{"compound": "orthorhombic LaScPtFeZn₄", "space_group": "Amm2", "method": "r²SCAN+rVV10", "net magnetization [μB/atom]": 0.27}
{"compound": "Ag3ZrSe4", "space_group": "Pc", "method": "GGA-PBEsol", "electronic DOS in a window of about ±0.4 eV centered on the Fermi energy [states/eV per atom]": 0.399, "total energy with respect to the Fmm2-ordered phase [meV atom⁻¹]": 3.040}
{"compound": "tetragonal MgInSnSb", "space_group": "P4mm", "system": "uniaxially strained by -0.75% along [001]", "method": "r²SCAN", "atomic volume [Å^3/atom]": 25.7}
{"compound": "tetragonal In₂GaSbAs₄", "space_group": "I4̄2m", "method": "r²SCAN", "electronic DOS in a window of about ±0.2 eV centered on the Fermi energy [states/eV per atom]": 0.233}
{"compound": "Co5Al3", "space_group": "Cmmm", "method": "v2-sregTM", "electronic DOS in a window of about ±0.2 eV centered on the Fermi energy [states/eV per atom]": 0.590, "spin polarization near the Fermi level [%]": -25.43, "maximum atom-resolved spin moment [μ_B]": 1.958}
{"compound": "SnGe5SeTe5", "space_group": "Cm", "system": "+1.5% uniaxial strain along [001]", "method": "r²SCAN", "average electron effective mass [m₀]": 0.21}
{"compound": "monoclinic ScCrW₄", "space_group": "Cm", "system": "external pressure of 1.5 GPa", "method": "r²SCAN", "electronic DOS in a window of about ±0.2 eV centered on the Fermi energy [states/eV per atom]": 0.680}
{"compound": "trigonal Nb₂Ti₃V₄", "space_group": "P3̄m1", "system": "+2% (0001) biaxial strain", "method": "PET-OMat-S (machine-learned potential)", "atomic volume [Å^3/atom]": 16.1}
{"compound": "orthorhombic Zn₂CdSe₃", "space_group": "Cmc2₁", "method": "r²SCAN", "formation enthalpy [eV/atom]": -0.81}
{"compound": "monoclinic NaSb", "space_group": "P2₁/c", "method": "r²SCAN", "atomic volume [Å^3/atom]": 29.7, "experiment": "volume = 29.80 Å³/atom (diffraction)"}
{"compound": "rhombohedral Mg₂Cd₅Te₇", "space_group": "R3m", "method": "HSE", "atomic volume [Å^3/atom]": 34.8}
{"compound": "tetragonal Ba₂Zr₂N₅", "space_group": "P4/mmm", "method": "SevenNet-0 (machine-learned potential)", "C44 [GPa]": 41.19, "Poisson's ratio (Hill)": 0.368, "polycrystalline longitudinal sound velocity [km s⁻¹]": 5.011, "speed of sound (shear waves, polycrystal) [km s⁻¹]": 2.291, "Debye temperature derived from elastic moduli [K]": 292.1}
{"compound": "tetragonal CsHBr₂", "space_group": "I4/mcm", "method": "r²SCAN", "Voigt–Reuss–Hill shear modulus [GPa]": 4.92, "VRH Young's modulus [GPa]": 12.85, "C11 [GPa]": 17.73, "C12 [GPa]": 10.17, "C13 [GPa]": 7.80}
{"compound": "monoclinic TiSeTe", "space_group": "P2₁/m", "system": "with the lattice vectors of HfSeTe", "method": "r²SCAN+D3(BJ)", "average nearest-neighbor distance [Å]": 2.659, "average nearest-neighbor distance at the 6-coordinate Ti site [Å]": 2.707}
{"compound": "tetragonal SnZn₄Se₅", "space_group": "I4/mmm", "system": "external pressure of 10 GPa", "method": "HSE", "calculated E_gap [eV]": 0.00}
{"compound": "hexagonal ZrAu₂Al", "space_group": "P6₃/mmc", "system": "-1.6% (0001) biaxial strain", "method": "MACE-MPA-0 (machine-learned potential)", "energy relative to the unstrained structure [meV atom⁻¹]": 8.265, "average of the two in-plane principal stresses (tension taken as positive) [GPa]": -4.475}